We ran r2SCAN+SOC on the (101) surface of Ti3MoRu2 in P4/mmm (11.6 Å film) and found that its calculated band gap is 0.00 eV.
We ran r2SCAN on a neutral V_Cr center in tetragonal CrIr₂Rh in I4/mmm, No. 139 (supercell size: 32 atoms, reference: pure elements) and found that its defect formation enthalpy ΔHf is 2.48 eV.
We ran MACE-MPA-0 (machine-learned potential) on a (100)-oriented surface of tetragonal Ti₄Co in I4/m, No. 87 (7.0 Å thick) and found that its surface formation energy is 2.02 J m-2.
We ran r2SCAN on a (112̄0)-oriented surface of trigonal YScCu₂O₄ in P3̄m1, No. 164 (6.7 Å thick) and found that its surface formation energy is 0.99 J m-2.
When a neutral Sb vacancy (8-fold site) in Rb6AlSb3 in P21/m (40-atom cell) is calculated with r2SCAN, the mean outward relaxation of the nearest neighbours around the defect is -0.460 Å and the maximum host-atom displacement is 0.461 Å.
When a Bi_La center in a sheet of LaFI₂ (substitution level 1/9) is calculated with HSEsol, the ionization potential (IP) is 7.14 eV.
We ran r2SCAN on a (001)-oriented surface of monoclinic Rh₂In₅ in C2/m, No. 12 (14.3 Å thick) and found that its work function Φ is 4.06 eV.
We ran MACE-MPA-0 (machine-learned potential) on a neutral S vacancy in Be2Hg2STe3 in Pmm2 (32-atom cell, from the pure elements) and found that its defect formation enthalpy ΔHf is 1.16 eV.
We ran r2SCAN+D3(BJ)-ATM on orthorhombic Ag₂SnSe₃ in Cmc2₁, No. 36 and found that its formation enthalpy is -0.27 eV/atom.
We ran HSE06 on a neutral Liᵢ center in hexagonal FrZnAs in P6₃/mmc, No. 194 (supercell size: 24 atoms, reference: pure elements) (remark: doubtful: it includes the strain energy of another functional's geometry) and found that its defect formation enthalpy ΔHf is 1.55 eV.
We ran r2SCAN on a (112̄0)-oriented surface of trigonal Zr₂S in P3̄m1, No. 164 (10.6 Å thick) and found that its electronic density of states near the Fermi level (within about 0.2 eV) is 0.727 states/eV per atom.
When rhombohedral AgSnBi in R3̄m, No. 166 is calculated with r2SCAN, the formation enthalpy is 0.08 eV/atom.
We ran r2SCAN on a (100)-oriented surface of tetragonal AgSn₅Sb₄ in I4/mmm, No. 139 (6.0 Å thick) and found that its calculated band gap is 0.00 eV.
We ran r2SCAN on a (100)-oriented surface of tetragonal Sc₄Ge₂O in I4/mmm, No. 139 (10.3 Å thick) and found that its work function Φ is 3.27 eV.
We ran HISS on wolframite-type ScNbO₄ in P2/c, No. 13 and found that its calculated largest spacing between adjacent energy levels near the Fermi level is 6.054 eV and its calculated highest occupied to lowest unoccupied eigenvalue gap is 6.054 eV. In the lab, ScNbO4 (P2/c) shows a band gap of 4.8 eV (monoclinic wolframite-type, powder, UV-vis diffuse reflectance).
When a neutral V_Cu center in rhombohedral CuInSn in R3̄m, No. 166 (supercell size: 24 atoms, reference: pure elements) is calculated with r2SCAN+rVV10+SOC (remark: doubtful: it includes the strain energy of another functional's geometry), the defect formation enthalpy ΔHf is 0.38 eV.
When Sc2MoGa5 in I4mm is calculated with PBEsol (remark: without LO-TO splitting), the top zone-centre optical mode is 302 cm⁻¹.
We ran LDA on a 2D sheet of 1T-TiSSe (1-layer-thick film) and found that its calculated band gap is 0.00 eV.
When a 2D sheet of triclinic Re₂STe₃ in P1̄, No. 2 (1-layer-thick film) is calculated with HSE06+D3, the electron affinity χ is 3.76 eV.
When a Cl_O center (3-fold site) in monoclinic Y₂ScAlO₆ in C2/m, No. 12 (substitution level 1/36) is calculated with evGW@r2SCAN, the calculated largest spacing between adjacent energy levels near the Fermi level is 4.412 eV and the calculated highest occupied to lowest unoccupied eigenvalue gap is 2.212 eV.
When a (010)-oriented surface of orthorhombic Mn₂HfWO₈ in Cmmm, No. 65 (10.5 Å thick) is calculated with HSE06 (remark: not the ground state), the largest atomic spin magnetic moment is 3.531 μB.
When an I_Te center (next to 3 Sb) in monoclinic GeSb₂Se₂Te₂ in Cm, No. 8 (substitution level 1/12) is calculated with HSE06, the calculated highest occupied to lowest unoccupied eigenvalue gap is 0.000 eV.
When a Cd_Sn center (4-fold site) in tetragonal Ba₂Pd₄Sn₃Bi in P4̄m2, No. 115 (substitution level 1/9) is calculated with HSE06, the electronic density of states near the Fermi level (within about 0.4 eV) is 0.391 states/eV per atom.
We ran PBEsol on the (110) surface of FeZn in P4/mmm (7.1 Å film) and found that its calculated band gap is 0.00 eV.
We ran HSE06 on tetragonal Ba₄CaF₁₀ in I4/m, No. 87 and found that its volume per atom is 18.6 Å³/atom.
We ran HSE06 on trigonal RbScHgBr₆ in P312, No. 149 and found that its calculated direct gap Eg,dir is 3.190 eV.
We ran r2SCAN+D3(BJ)-ATM on an Y_Ti center in anatase (TiO₂) (substitution level 1/18) and found that its total spin moment per cell is 1 μB and its largest atomic spin magnetic moment is 0.189 μB.
When the (100) surface of In2GaPSb2 in I-4m2 (10.9 Å film) is calculated with HISS, the calculated band gap is 1.23 eV.
We ran r2SCAN-L on hexagonal YNi₃Si₂ in P6/mmm, No. 191 and found that its volume per atom is 13.8 Å³/atom.
We ran PBEsol on HgZn2S2Se in R3m and found that its calculated highest occupied to lowest unoccupied eigenvalue gap is 0.043 eV.
We ran PET-OMat-S (machine-learned potential) on a Nb_Ta center (site 1 of 2) in rhombohedral HfTa₂MoC₃ in R3m, No. 160 (substitution level 1/8) and found that its substitution energy is 0.17 eV.
When the (010) surface of Ru2Co3Ni2 in Cm (5.3 Å film) is calculated with HSE06, the magnetic moment is 1.65 μB per atom.